First-principles data

Na2UO4 [I4/mmm] was studied in r2SCAN+D3(BJ), where its ΔE_f equals -2.74 eV per atom. Measurements on Na2UO4 (α, Pbam) find a formation enthalpy of -1892.4 kJ/mol (298.15 K, solution calorimetry). Within AM05, BaSi₂ [P6/mmm] is found to have an electronic DOS in a window of about ±0.2 eV centered on the Fermi energy of 0.582 states/eV per atom and an average band velocity magnitude at E_F of 5.530 10⁵ m/s. MoCl₃ [R3̄c] was studied in MACE-MPA-0 (machine-learned potential), where its lowest q = 0 optical phonon frequency ν_opt (minus sign if imaginary) equals 101.3 cm⁻¹. Pb₄HgS₅ [I4] was studied in HSE, where its volumetric mass density equals 7.658 g/cm³, its average nearest-neighbor distance equals 2.776 angstrom, its a-axis lattice constant equals 9.259 angstrom, its c lattice constant equals 6.018 angstrom and its Hg-site bond length averaged over the 5 nearest neighbours equals 2.750 angstrom. Y2ScRh3Ni6 [C2/m] was studied in r²SCAN, where its average bond length from Sc to its 12 closest atoms equals 2.688 angstrom and its average bond length from Y to its 12 closest atoms equals 2.751 angstrom. PtZnIn [F4̄3m] was studied in PET-OMAD-S (machine-learned potential), where its compression modulus equals 102 GPa. Within HSE, CsGeI₃ [R3m] is found to have a calculated energy gap of 1.49 eV. Experiment gives it a band gap of 1.51 eV (20 K, band-edge photoluminescence peak). Within r²SCAN, BaCuSnSb [Cmcm] is found to have an electronic DOS in a window of about ±0.2 eV centered on the Fermi energy of 0.356 states/eV per atom.